According to AM05, CaBi2HfO6 in R3 (at 6 GPa) has a volume of 14.1 Å³/atom.
According to GGA-PBEsol, InGa₃N₃As in Cm, monoclinic has a volume of 14.9 Å³/atom.
At the WC level, CaMg₂P₂O₈ in P3̄, trigonal shows a volume of 13.5 Å³/atom.
At the PET-OMAD-S (machine-learned potential) level, InAl3As2Sb2 in R3m (+3% biaxial strain in the (0001) plane) shows a volume of 28.5 Å³/atom.
According to MS1, ZnSnF6 in Fm-3m has a volume of 16.1 Å³/atom. As measured, ZnSnF6 (R-3) has a volume of 13.55 Å³/atom (diffraction).
At the PET-OMat-S (machine-learned potential) level, ordered Sc₀.₅In₀.₂₅Ga₀.₂₅N in C2/m, monoclinic shows a volume of 11.5 Å³/atom.
At the DFT-LDA level, MgSrZnN₂ in I4mm, tetragonal shows a volume of 15.4 Å³/atom.
At the GGA-PBEsol level, Mg₆HgO₇ in I4/mmm, tetragonal shows a volume of 10.4 Å³/atom.
According to HISS, Ti₆O in P3̄1m, trigonal ([112̄0] axis strained uniaxially by -2%) has a volume of 14.8 Å³/atom. In experiments on unstrained Ti6O (P-31m), the volume is 15.43 Å³/atom (diffraction).
According to GGA-PBEsol, ordered AlP₀.₂Sb₀.₈ in R3m, rhombohedral has a volume of 27.3 Å³/atom.
At the r²SCAN+SOC level, Nb₂W₂CN₃ in P3m1, trigonal shows a volume of 10.5 Å³/atom.
According to r²SCAN, Y₆C₃Se₂S in C2/m, monoclinic has a volume of 19.8 Å³/atom.
According to GGA-PBEsol, In2Si2S3O3 in P1 (+1% uniaxial strain along [001]) has a volume of 17.2 Å³/atom.
According to rVV10, Sn₃SeS₅ in R3, rhombohedral has a volume of 24.2 Å³/atom.
At the r²SCAN+rVV10 level, CuAl₅ in P6̄2m, hexagonal shows a volume of 15.1 Å³/atom.
At the r²SCAN level, Y₃AlSe₂ in C2/m, monoclinic shows a volume of 25.1 Å³/atom.
At the r²SCAN level, L12 VIr₃ (pressure: 3 GPa) shows a volume of 13.7 Å³/atom. Experiment gives VIr3 (Pm-3m) at ambient pressure a volume of 13.85 Å³/atom (diffraction).
At the HSE level, Sc₂ZrO in Cmmm, orthorhombic shows a volume of 17.7 Å³/atom.
At the PET-OMAD-S (machine-learned potential) level, GaN in P6₃/mmc, hexagonal shows a volume of 9.6 Å³/atom. Experimentally, GaN (P63mc) has a volume of 11.52 Å³/atom (diffraction).
At the SOGGA level, Sc₃Pt₂Ga in Immm, orthorhombic shows a volume of 18.2 Å³/atom.
According to BEEF-vdW, ordered Sn₀.₁Ge₀.₃Si₀.₆ in Imm2, orthorhombic has a volume of 22.8 Å³/atom.
At the B1WC level, Li3PSe4 in P-43m shows a volume of 30.7 Å³/atom.
According to LAK, Th₂N₂Se in P3̄m1, trigonal has a volume of 21.0 Å³/atom.
At the GGA-PBEsol level, MgHgGe2As4 in I-4 (+1.2% uniaxial strain along [001]) shows a volume of 24.9 Å³/atom.
At the PET-MAD-S 1.6 (machine-learned potential) level, calcite-type GaBO₃ ([0001] axis strained uniaxially by -1.6%) shows a volume of 8.5 Å³/atom. Measurements on unstrained GaBO3 (R-3c) find a volume of 8.53 Å³/atom (100 K, diffraction).
According to DFT-LDA, GaAl₂N₂P in P3m1, trigonal ([112̄0] axis strained uniaxially by -2.25%) has a volume of 13.2 Å³/atom.
According to SevenNet-0 (machine-learned potential), CsBaF₃ in R3c, rhombohedral has a volume of 26.0 Å³/atom.
According to optB86b-vdW, ordered Ta₀.₅Nb₀.₅W in Pm, monoclinic has a volume of 16.7 Å³/atom.
According to DFT-LDA, NaAg2BiBr3Cl3 in P1 has a volume of 25.9 Å³/atom.
At the rev-vdW-DF2 level, ordered In₀.₅Al₀.₅As₀.₇₅Sb₀.₂₅ in R3m, rhombohedral ([11̄00] axis strained uniaxially by +2%) shows a volume of 28.3 Å³/atom.
At the GGA-PBEsol level, B₂NP in P4̄m2, tetragonal (biaxially strained by +3% in the (110) plane) shows a volume of 8.9 Å³/atom.
According to r²SCAN+SOC, Ta₃Mo₃Ge₂Si in P6̄2m, hexagonal has a volume of 15.6 Å³/atom.